Compound, Space group, Case, Method, Remark, net magnetization [Bohr magnetons per atom], observed
monoclinic V3Pd2O9, Cc, -, r2SCAN meta-GGA, -, 0.1, -
La2Mn3AuSi4, P-4m2, +1.5% biaxial strain in the (001) plane, DFT-LDA, doubtful, 0.5, -
VCo2NiSi2, Pmc21, -, GGA-PBE, -, 0.3, -
L12 Fe3Ge, -, -, r2SCAN meta-GGA, -, 1.9, "saturation moment per atom 1.65 μB (cubic L1_2 (ε1), 0 K)"
orthorhombic Pd4Co2Si3, Amm2, (010)-layered antiferromagnetic order, GGA-PBEsol, -, 0.0, -
cubic perovskite SRO, -, -, BLYP, -, 0.4, SrRuO3 (orthorhombic): saturation moment per atom 0.28 μB (low temperature)
monoclinic Na3CrF7, Cm, -, PBE+U, -, 0.2, -
hexagonal Fe2SnPb, P-6m2, -, GGA-PBEsol, -, 1.0, -
Ba2MnGe2O7, P-421m, -, r2SCAN meta-GGA, -, 0.0, -
orthorhombic Co2Ni5, Immm, uniaxial strain ε = +2% along [100], LDA (VWN), -, 0.9, -
cubic Mn3SnC, Pm-3m, -1% equibiaxial strain in (001), LAK, -, 1.7, "unstrained Mn3SnC (cubic antiperovskite, Pm-3m): saturation moment per atom 0.234 μB (powder, 5 K, SQUID magnetization)"
alpha-manganese sulfate, -, "(100) plane strained biaxially by +1.5%, remaining dimensions unchanged", DFT-LDA, -, 0.8, -
tetragonal VFe3N, P4/mmm, -1.5% equibiaxial strain in (110), r2SCAN meta-GGA, doubtful, 1.2, -
cubic FeAl (iron monoaluminide), Pm-3m, -, GGA-PBEsol, -, 0.4, -
ZrNiSi, Pnma, -, GGA-PBE, -, 0.0, -
NiZn2MoO6, R3, -, PBE+U, -, 0.0, -
orthorhombic KCo4BiO7, Cmc21, -, r2SCAN meta-GGA, -, 0.0, -
monoclinic AgCuCr2O4, C2/m, -, r2SCAN0, -, 0.8, -
trigonal LuCuCr3O8, P3m1, -, PBE+U, -, 0.5, -
tetragonal CaBeCoGe2, P4/nmm, -, GGA-PBE, -, 0.0, -
rhombohedral CuSnF6, R-3, -, DFT-LDA, -, 0.1, -
monoclinic TiHf2VO8, P2, -, RPBE, -, 0.1, -
tetragonal CoNiCu, I4mm, -1% equibiaxial strain in (100), GGA-PBEsol, -, 0.7, -
trigonal FeCoNi, P3m1, uniaxial strain ε = +2% along [0001], DFT-LDA, -, 1.4, "unstrained Fe0.333Co0.333Ni0.333 (alloy, Fm-3m): saturation moment per atom 1.702 μB (5 K, SQUID magnetometry)"